First-principles data

When GdCo3Si2 (Imma) is calculated with r2SCAN, from the Fermi surface, the mean free-carrier plasma frequency ωpl is 2.48 eV.
When Ag2Au3 (P4/m) is calculated with r2SCAN+rVV10, the crystal density is 15.70 g/cm³, the formation energy ΔEcp relative to the most competing phases is 0 meV/atom, the atomization energy per atom is 3.63 eV/atom and the DOS(EF) is 0.25 per eV per atom.
When the (010) surface of Ni5GaAl2 (Cmmm) (no spin) is calculated with DFT (r2SCAN), the E_surf is 2.1 J m-2.
We ran DFT (r2SCAN) on WCo2B4 (Immm) and found that its atomic volume is 8 Å³/atom.
When EuGd3S4 (Pmmm) is calculated with Boltzmann equation in r2SCAN, the relative coherence contribution to the lattice thermal conductivity at 300 K (BTE, r2SCAN) is 0.15 % and the mean relative phonon linewidth at 300 K (BTE, r2SCAN) is 0.47 %.
When cubic BiRhS (#198) is calculated with AMSET without the carriers' screening of phonons (r2SCAN's bands fitted to HSE06's, with spin-orbit coupling), the AMSET thermopower at n = 10¹⁹ cm⁻³ and T = 900 K is -338 uV/K, the Fröhlich scattering rate for electrons in the pristine material at 900 K is 55.4 per ps, the polar optical phonon (POP) fraction of intrinsic electron scattering at 900 K is 85 % and the electrical conductivity at an electron concentration of 10¹⁹ cm⁻³ and 900 K (AMSET) is 42 S/cm.
When monoclinic NaS2Si (#10) (bands: hse06, direction: fastest, kelvin: 300, field: 100, length: 50) is calculated with ensemble Monte Carlo (on r2SCAN's valleys corrected by HSE06) (remark: with couplings borrowed from higher states), the electron vd (100 kV/cm) is 1.06 10⁷ cm/s, the ensemble-averaged electron energy at a field strength of 100 kV/cm is 0.053 eV, the average electron velocity over the first 50 nm at 100 kV/cm is 1.018 10⁷ cm/s and the Monte Carlo electron mobility along the field is 130 cm² V⁻¹ s⁻¹.
We ran hybrid DFT (HSE06) on LuP3O9 (Cc) and found that its theoretical direct gap Eg^dir is 7.66 eV and its theoretical SOC-corrected band gap is 7.64 eV.
We ran DFT (r2SCAN) on cubic BaKLaO6W (#216) and found that its E_form is -2.9 eV/atom.
We ran hybrid DFT (HSE06) on chalcopyrite LiGaTe2 (I-42d) and found that its E_form is -0.8 eV/atom.
Experiment gives O5SV (Pnma) a volume of 11.70 Å³/atom (292 K, diffraction). We ran r2SCAN+rVV10 on beta-O5SV (#62) and found that its atomic volume is 11 Å³/atom.
When HfOsSi (Ima2) is calculated with r2SCAN, for the best-conducting or the mean polarisation (remark: above a zero of ε1 at 0.94 eV that is too damped to count), the energy ħω_pl of the lowest plasma resonance (highest-conductivity or mean polarisation) is 21.66 eV.
When the (1 1 0) facet of tetragonal CdMgP4Sn2 (#82) is calculated with r2SCAN+rVV10, the E_surf is 0.9 J m-2.
When orthorhombic CuSe3ThTl (#63) is calculated with hybrid DFT (HSE06), the theoretical direct gap Eg^dir is 2.62 eV, the crystal density is 7.27 g/cm³ and the formation energy ΔEcp relative to the most competing phases is -48 meV/atom.
When CsKSe3 (Cmc21) is calculated with r2SCAN+rVV10, the theoretical direct gap Eg^dir is 1.26 eV.
Experimentally, BiO4V (C2/c) has a thermal conductivity of 1.74 W/(m K) (polycrystal, 96% dense, 295 K, laser flash diffusivity with DSC heat capacity). We ran DFT (PBEsol) on tetragonal zircon BiO4V (#141) (temperature: 300, grain: 20) and found that its c-axis lattice thermal conductivity at 300 K (BTE, PBEsol) is 3.00 W/(m K).